Computed values

Formula; Symmetry; Case; Theory; Remark; Result; experiment
BGaP₂; No. 160; -; r2SCAN meta-GGA; -; reciprocal of the direction-averaged inverse hole effective mass 0.259 m_0; -
SeTeZn₂; No. 3; +2.4% equibiaxial strain in (100), other strain components zero; Stillinger-Weber (force field); doubtful: it relaxed to a cell whose proportions differ from the given one's by over 8%; "strain energy per atom 20.51 meV atom⁻¹; avg. in-plane stress (+ = tension) 4.728 GPa"; -
PdSe; No. 216; -; SCAN; -; "DOS within ~0.2 eV of EF 0.871 states/eV per atom; average vF 6.471 10⁵ m/s"; -
rock-salt CTh; -; -; r2SCAN meta-GGA; -; "C44 85.41 GPa; isotropic Poisson ratio (VRH) 0.264; aggregate compressional wave velocity VP 4.792 km/s; transverse elastic wave velocity in the polycrystal 2.713 km/s; elastic Debye temperature θD 335.0 K"; Debye temperature = 262 K (calorimetric, heat capacity)